DFT results

At the HSE06 level, MgIn2O4 [Cmcm] shows a calculated min. direct gap of 3.105 eV. At the HISS level, Mo4S7Se [Cm] shows a calculated min. direct gap of 1.861 eV. Measurements on ZnV2O6 (C2/m) find a smallest direct gap of 2.6 eV (powder, diffuse reflectance). According to LDA, ZnV2O6 [No. 38] has a calculated min. direct gap of 1.417 eV. At the PBEsol level, Al5P2AsSb2 [No. 160] (using the Ga5P2AsSb2 cell parameters) shows a calculated min. direct gap of 0.511 eV. In the lab, In2S3 (β, I41/amd) shows a smallest direct gap of 2.0 eV (300 K, optical). At the RS-DDH level, In2S3 [No. 12] shows a calculated min. direct gap of 1.927 eV. According to SCAN0, Sc3InAl2N6 [No. 164] has a calculated min. direct gap of 4.312 eV. At the HSE06 level, Ba2ZrTiO6 [Fm-3m] shows a calculated min. direct gap of 3.871 eV. According to HSE06, AlB3P2As2 [Cmm2] has a calculated min. direct gap of 1.192 eV, a reciprocal of the direction-averaged inverse hole effective mass of 0.264 m_0, a modulus of rigidity (Hill average) of 100.6 GPa, a Young's modulus (Voigt–Reuss–Hill average) of 239.4 GPa, a Poisson's ratio (Voigt–Reuss–Hill average) of 0.191 and a hardness (Vickers, empirical estimate) of 15.19 GPa. According to PBEsol, InGaAl4P6 [No. 156] (-1% isotropic strain within the (0001) plane) has a calculated min. direct gap of 1.504 eV. At the TM level, Ba3SrTa2O9 [P-3m1] (+2.4% biaxial strain in the (10-10) plane, other dimensions held) shows a calculated min. direct gap of 3.495 eV. According to HSE06, LiYPdGe [No. 216] has a calculated min. direct gap of 1.097 eV. According to LDA+SOC, AlBr2I [No. 2] (pressure: 6 GPa) has a calculated min. direct gap of 2.638 eV. At the PBEsol level, NaGe2H3O5 [P1] shows a calculated min. direct gap of 1.792 eV. According to r2SCAN+rVV10, Al3PAsSb [No. 21] (-2% axial strain in the [010] direction) has a calculated min. direct gap of 1.451 eV. According to HSE06+D3(BJ), Sc2AsPSe8 [No. 5] has a calculated min. direct gap of 1.222 eV. At the GW (G0W0 from PBE) level, La2CuAsS5 [Ima2] (on the lattice of La2CuSbS5) shows a calculated min. direct gap of 2.434 eV. According to HISS+SOC, ordered Zr0.75Ti0.25Se2 [No. 166] has a calculated min. direct gap of 0.708 eV. According to HSE06, ordered Sn0.25Si0.75 [No. 8] (+3% isotropic strain within the (001) plane) has a calculated min. direct gap of 1.075 eV, an E_strained − E_unstrained of 20.26 meV per atom and an average in-plane normal stress (+ tensile, − compressive) of 4.478 GPa. According to r2SCANh, MgCdZn3S5 [No. 160] (+2% axial strain in the [1-100] direction) has a calculated min. direct gap of 2.849 eV. At the PBEsol+D3(BJ) level, ordered AlP0.75As0.25 [No. 160] shows a calculated min. direct gap of 2.144 eV. Measurements on Li2CdSnS4 (Pmn21) find a band gap of 3.26 eV (powder, diffuse reflectance). According to HSE06, Li2CdSnS4 [No. 121] has a calculated min. direct gap of 3.054 eV and a reciprocal of the direction-averaged inverse hole effective mass of 0.607 m_0. According to HSE06, Ga2MoWO8F2 [P-4m2] (-1.6% uniaxial strain along [100]) has a calculated min. direct gap of 4.975 eV, an E_strained − E_unstrained of 1.634 meV per atom and an axial stress under uniaxial loading (tensile positive) of -2.469 GPa. When LiO (P63/mmc) at ambient pressure is measured, the optical gap is 3.0 eV (powder, 295 K, UV/Vis diffuse reflectance). At the LDA level, LiO [No. 136] (pressure: 5 GPa) shows a calculated min. direct gap of 3.537 eV. According to HSE06, Cd2InSbO6 [No. 146] has a calculated min. direct gap of 2.436 eV. In experiments on LiInS2 (orthorhombic wurtzite-type (beta-NaFeO2 type), Pna21), the band gap is 3.72 eV (single crystal, 80 K, optical absorption edge). According to r2SCAN, LiInS2 [No. 115] has a calculated min. direct gap of 2.389 eV. At the r2SCAN0 level, CdSiTeO6 [No. 149] shows a calculated min. direct gap of 6.361 eV. According to WC, TaIrSi [F-43m] (-0.75% biaxial strain in the (001) plane) has a calculated min. direct gap of 1.271 eV. When AgAlSe2 (chalcopyrite, I-42d) is measured, the band gap is 2.55 eV. According to HSE06, AgAlSe2 [No. 84] has a calculated min. direct gap of 3.727 eV. According to r2SCAN+rVV10, CaSn2N2 [No. 166] has a calculated min. direct gap of 1.555 eV. According to GW (G0W0 from PBE), BaYF5 [P4/mmm] has a calculated min. direct gap of 9.763 eV. At the vdW-DF level, sulvanite-type Cu3VTe4 [No. 215] shows a calculated min. direct gap of 0.871 eV. At the GW (G0W0 from r2SCAN) level, SnGe2SiO8 [No. 65] shows a calculated min. direct gap of 4.413 eV.